DFT results

## NbS (niobium monosulfide) [P$\bar{6}$m2]
DFT (r2SCAN) results
lattice parameter a: 3.3018 Å
lattice constant c: 3.3121 Å
lab value: a = 3.32, c = 3.23 Å (WC type, S-poor, in equilibrium with Nb, X-ray powder diffraction)

## polar orthorhombic (Pca21) Hf0.5Zr0.5O2 with Gd on 6.25% of the cation sites, Si on 3.12% of the cation sites and compensating vacancies on 1.56% of the O sites, stress-free, one quasi-random Zr15Hf14Gd2SiO63 cell
DFT-PBEsol results
remark: not checked against measurements
lattice parameter a: 5.251 Å
unit-cell dimension along the b axis: 5.056 Å
c: 5.083 Å

## strontium rhodium boride Sr$_{3}$Rh$_{8}$B$_{6}$ [Fmmm], lattice constants ordered as a < b < c
DFT (r2SCAN) results
lattice parameter a: 5.577 Å
length of lattice vector b: 9.961 Å
lattice constant c: 17.100 Å
lab value: a = 5.572, b = 9.921, c = 17.118 Å (diffraction, on the paper's own axes)

## BaSnO$_{3}$ crystallized in a perovskite lattice, (001) film at +2% biaxial strain, space group Fmmm, pseudocubic axes a ≤ b
DFT-PBEsol results
remark: not checked against measurements; its symmetry isn't settled
lattice parameter a: 4.205 Å
length of lattice vector b: 4.205 Å
lattice constant c: 4.069 Å
V$_{f}$.u.: 71.94 Å³
mean interoctahedral B–X–B bond angle: 173.2 deg